DFT results

YIn5AlN7 [R3m] (+2% biaxial strain in the (0001) plane) was studied in GW (G0W0@PBEsol), where its calculated energy gap equals 0.97 eV.
Within HSE06 hybrid DFT, Y2Si2O7 [P21/m] (-1% biaxial strain in the (010) plane) is found to have a calculated energy gap of 7.12 eV.
N<sub>5</sub>Ta<sub>3</sub>V [Cm, No. 8] was studied in DFT-LDA, where its calculated energy gap equals 0.00 eV.
C<sub>4</sub>CrMo<sub>2</sub>W [Cm, No. 8] was studied in HSE06 hybrid DFT, where its calculated energy gap equals 0.00 eV.
B<sub>6</sub>Sr [Pm-3m, No. 221] was studied in HSE06 hybrid DFT, where its calculated energy gap equals 0.41 eV. In experiments on it, the band gap is 1.0 eV (cubic hexaboride (CaB6 type), 20 K, ARPES).
Ta2WSiC4 [P3m1] was studied in HSE06 hybrid DFT, where its calculated energy gap equals 0.00 eV.
HfSnPtS6 [P312] was studied in HSE06 hybrid DFT, where its calculated energy gap equals 2.17 eV.
LaCuF6 [R-3] was studied in sX-LDA, where its calculated energy gap equals 5.19 eV.
Within HSE06 hybrid DFT, BrHOSr [P6<sub>3</sub>mc, No. 186] (lattice fixed to that of SrHOCl) is found to have a calculated energy gap of 6.16 eV.
KPb<sub>3</sub> [R-3m, No. 166] was studied in r2SCAN meta-GGA, where its calculated energy gap equals 0.00 eV.
Pd<sub>4</sub>Si<sub>4</sub>Ti<sub>3</sub> [Immm, No. 71] was studied in OFR2, where its calculated energy gap equals 0.00 eV.
Within HISS, RuPd4CoSi3 [Amm2] is found to have a calculated energy gap of 0.00 eV.
Within GW (G0W0@PBE), N<sub>2</sub>Sc<sub>4</sub>Te<sub>3</sub> [Pnma, No. 62] (uniaxial [100] strain of +3%) is found to have a calculated energy gap of 1.93 eV.
Pb<sub>2</sub>SeTe [Ima2, No. 46] (lattice fixed to that of In<sub>2</sub>TeSe) was studied in HSE06 hybrid DFT, where its calculated energy gap equals 0.00 eV. Experiment gives unstrained PbSe0.5Te0.5 (alloy, Fm-3m) a band gap of 0.3 eV (300 K, optical gap).
S<sub>6</sub>SnTaV [P312, No. 149] was studied in HSE12s, where its calculated energy gap equals 0.00 eV.
AsBGaP [R3m, No. 160] (ε<sub>biax</sub> = +2.4% in the (0001) plane, all other strains zero) was studied in GW (G0W0@r2SCAN), where its calculated energy gap equals 1.62 eV.
HgS<sub>4</sub>SnZn<sub>2</sub> [I-42m, No. 121] (ε<sub>biax</sub> = -3% in the (001) plane, all other strains zero) was studied in HSE06 hybrid DFT, where its calculated energy gap equals 1.74 eV.
Within SOGGA, wurtzite-stannite Ag<sub>2</sub>HgSe<sub>4</sub>Sn (uniaxial [001] strain of -2%) is found to have a calculated energy gap of 0.00 eV.
Al<sub>3</sub>FeRh<sub>2</sub> [P4/mmm, No. 123] (+1.8% shear deformation between [100] and [001]) was studied in DFT-LDA, where its calculated energy gap equals 0.00 eV.
Within mTASK, C<sub>3</sub>H<sub>5</sub>N<sub>5</sub> [P2<sub>1</sub>/c, No. 14] (P = 2 GPa) is found to have a calculated energy gap of 4.52 eV.
Within HSE06 hybrid DFT, Li2SnGeSe4 [I-42m] is found to have a calculated energy gap of 2.04 eV.
Within PBEsol+DMFT, NbW<sub>5</sub> [C2/m, No. 12] is found to have a calculated energy gap of 0.00 eV.
PtCo2Ni2Al5 [R3m] was studied in DFT-LDA, where its calculated energy gap equals 0.00 eV.
Within rev-vdW-DF2, SSe<sub>3</sub>Te<sub>2</sub>TiZr<sub>2</sub> [Cm, No. 8] (lattice fixed to that of HfZr<sub>2</sub>Se<sub>3</sub>Te<sub>2</sub>S) is found to have a calculated energy gap of 0.00 eV.